First-principles data

wurtzite GaN in P63mc, +4.5% shear strain between [0001] and [1-100]
functional: Tersoff (force field)
strain energy E_s: 5.896 meV per atom
shear stress component: 3.700 GPa

trigonal Si₃C in P3m1, at 10 GPa
functional: HSE06 hybrid DFT
DOS near E_F (about ±0.2 eV): 0.181 states/eV per atom
mean magnitude of the group velocity on the Fermi surface: 5.937 10⁵ m/s

GaS in R-3m, +1.5% shear strain between [11-20] and [0001]
functional: DFT-LDA
remark: without LO-TO splitting
highest Γ-point phonon frequency: 368 cm^-1
expt.: GaS (3R rhombohedral R-3m): highest zone-centre phonon = 362 cm⁻¹ (film, Raman)

tetragonal Ga₂CdSiAs₄ in I-42m
functional: r2SCAN meta-GGA
electron effective mass: 0.06 m_0

tetragonal AlBiO₃ in P4mm, at 20 GPa
functional: PET-MAD-S 1.6 (machine-learned potential)
volume: 9.9 Å³/atom

monoclinic Sn₅GeAs₆ in Cm
functional: rVV10
formation enthalpy: -0.04 eV/atom

orthorhombic AlGaMgO₄ in Imma
functional: r2SCAN meta-GGA
formation enthalpy: -2.81 eV/atom

rhombohedral Sn₇S₅Se₂ in R-3m
functional: r2SCAN meta-GGA
ρ_calc: 5.396 g/cm3
average nearest-neighbor distance ⟨d_NN⟩: 2.923 angstrom
lattice parameter a: 4.151 angstrom
cell parameter along the c axis: 71.10 angstrom
mean bond length between the Sn site and its 6 nearest neighbours: 2.935 angstrom

cubic CaNaRb₂F₆ in Fm-3m
functional: SCAN+rVV10
remark: doubtful: a missing or small moment may come from starting with too little spin, or none
calculated VBM–CBM gap: 0.00 eV

monoclinic GaInCdSe₂Te₂ in C2
functional: HSE06 hybrid DFT
calculated E_g (direct): 1.771 eV

orthorhombic NbAgSe₃ in Cmcm
functional: HSE06 hybrid DFT
formation enthalpy: -0.66 eV/atom

m-zirconium dioxide
functional: HSE06 hybrid DFT
calculated E_g (direct): 5.227 eV
expt.: smallest direct gap = 5.3 eV (monoclinic, electron energy loss spectroscopy)

tetragonal In₂Ca₂O₅ in I-42m
functional: MACE-MPA-0 (machine-learned potential)
bulk modulus K: 95 GPa

tetragonal InBSb₂ in P-4m2, +2% uniaxial strain along [100]
functional: HSE06 hybrid DFT
volume: 25.8 Å³/atom

Nowotny–Juza lithium zinc arsenide
functional: DFT (PBEsol)
G_VRH: 44.04 GPa
Hill-averaged Young's modulus: 106.3 GPa
c11: 110.2 GPa
c12: 35.65 GPa
c44: 49.23 GPa

ZnCdGa4O8 in C2/m, +1.2% shear strain between [001] and [010]
functional: GW (G0W0 from PBEsol)
calculated VBM–CBM gap: 2.56 eV